- LiOsCl6 [C2/m], neutral Li antisite on the Os site, 32-atom simulation cell: PBE0 calculated width of the largest electronic gap close to E_F 2.521 eV, calculated electronic gap between occupied and empty levels 2.521 eV, net spin magnetization integrated over the cell 1 μB, maximum site-projected spin moment 1.884 μB
- hexagonal perovskite barium nickelate, Al on the Ni site, on 1 of 6 sublattice sites: HSE calculated width of the largest electronic gap close to E_F 2.504 eV, calculated electronic gap between occupied and empty levels 0.657 eV, net spin magnetization integrated over the cell 1 μB, maximum site-projected spin moment 0.169 μB
- Cu2CdGeS2Te2 [C2], Cl substituting for Te, 1 in 8: GGA-PBEsol calculated width of the largest electronic gap close to E_F 0.228 eV, calculated electronic gap between occupied and empty levels 0.000 eV
- wolframite-type scandium tantalate, Ce on the Sc site, on 1 of 4 sublattice sites: r2SCAN+SOC calculated width of the largest electronic gap close to E_F 4.003 eV, calculated electronic gap between occupied and empty levels 0.385 eV
- wolframite-type ScNbO4 [P2/c], Pb substituting for Nb, 1 in 4: r2SCAN+rVV10 calculated width of the largest electronic gap close to E_F 3.090 eV, calculated electronic gap between occupied and empty levels 0.000 eV; vs lab value: ScNbO4 (P2/c): optical gap = 4.8 eV (from a fit with excitons, not a Tauc plot, at room temperature, by diffuse reflectance, on a powder)
- Hg6S5Te [C2], Cl on the S site (site 3 of 3), on 1 of 15 sublattice sites: HSE06+D3(BJ) (remark: doubtful) calculated width of the largest electronic gap close to E_F 0.780 eV
- Sc3In3AlN7 [R3m], Hf on the Sc site (site 1 of 3), on 1 of 9 sublattice sites: vdW-DF3-opt2 calculated width of the largest electronic gap close to E_F 0.973 eV, calculated electronic gap between occupied and empty levels 0.000 eV
- Ba3InS4Cl [I4/mcm]: PBEsol+D3 calculated width of the largest electronic gap close to E_F 2.745 eV, calculated electronic gap between occupied and empty levels 2.745 eV
- Ruddlesden–Popper NaNdTiO4 [P4/nmm]: HSE (remark: doubtful) calculated width of the largest electronic gap close to E_F 4.062 eV
- Cd4GeSe6 [Cc]: HSE calculated width of the largest electronic gap close to E_F 1.694 eV, calculated electronic gap between occupied and empty levels 1.694 eV; vs lab value: band gap = 1.77 eV (single crystal, direct, photocurrent quantum yield spectra)
- As2Se3 [C2/m], Nb substituting for As (3-fold site), 1 in 12: B1WC (remark: doubtful: the run may have ended in a false, metastable or unconverged electronic or spin state) calculated width of the largest electronic gap close to E_F 0.714 eV, net spin magnetization integrated over the cell 0.000 μB, maximum site-projected spin moment 0.001 μB; vs lab value: undoped As2Se3 (amorphous): optical gap = 1.8 eV (approximate)
- In2B25P27 [I-4m2], intermediate pair configuration: vdW-DF3-opt2 calculated width of the largest electronic gap close to E_F 0.892 eV, calculated electronic gap between occupied and empty levels 0.892 eV
- In3AlPAs3 [Pmm2]: SG4 calculated width of the largest electronic gap close to E_F 0.311 eV, calculated electronic gap between occupied and empty levels 0.311 eV
- K2AuAsS4 [P21/m], neutral K vacancy (6-fold site), 32-atom cell: HSE calculated width of the largest electronic gap close to E_F 1.852 eV, calculated electronic gap between occupied and empty levels 0.000 eV
- In2Al4P5Sb [P3m1], neutral In interstitial, 36-atom simulation cell: DSH calculated width of the largest electronic gap close to E_F 1.015 eV, calculated electronic gap between occupied and empty levels 0.000 eV
- W3MoSe6Te2 [Cm]: rVV10 calculated width of the largest electronic gap close to E_F 0.786 eV, calculated electronic gap between occupied and empty levels 0.786 eV
- B-Nb2O5 [C2/c], Y substituting for Nb, 12.5% Y: DSH (remark: doubtful: the cells may be in different spin or electronic states, so their differences needn't come from the stated change) calculated width of the largest electronic gap close to E_F 1.823 eV, calculated electronic gap between occupied and empty levels 1.520 eV; vs lab value: undoped Nb2O5 (amorphous): band gap = 3.4 eV
- M'-YTaO4 [P2/c]: LDA+U calculated width of the largest electronic gap close to E_F 3.970 eV, calculated electronic gap between occupied and empty levels 3.970 eV; vs lab value: optical gap = 5.1 eV (at an unstated temperature, from absorption and luminescence, on a powder)
- Al7P2AsSb4 [R3m]: LC-ωPBE calculated width of the largest electronic gap close to E_F 5.752 eV, calculated electronic gap between occupied and empty levels 5.752 eV
- wurtz-stannite copper zinc silicon sulfide, Cr on the Si site, on 1 of 4 sublattice sites: r²SCAN calculated width of the largest electronic gap close to E_F 0.786 eV, calculated electronic gap between occupied and empty levels 0.472 eV; vs lab value: undoped Cu2ZnSiS4 (orthorhombic, wurtzite-derived, Pmn21): band gap = 3.04 eV
- MgHOF [Pnma]: DD-RSH-CAM calculated width of the largest electronic gap close to E_F 10.14 eV, calculated electronic gap between occupied and empty levels 10.14 eV
- In7P6As [R3m]: HSE calculated width of the largest electronic gap close to E_F 1.086 eV, calculated electronic gap between occupied and empty levels 1.086 eV
- W4STe7 [Pm], Sb on the Te site (site 6 of 7), on 1 of 14 sublattice sites: LDA calculated width of the largest electronic gap close to E_F 0.424 eV, calculated electronic gap between occupied and empty levels 0.000 eV
- Ga7AlSe7S [P3m1]: r2SCAN+rVV10 calculated width of the largest electronic gap close to E_F 1.319 eV, calculated electronic gap between occupied and empty levels 1.319 eV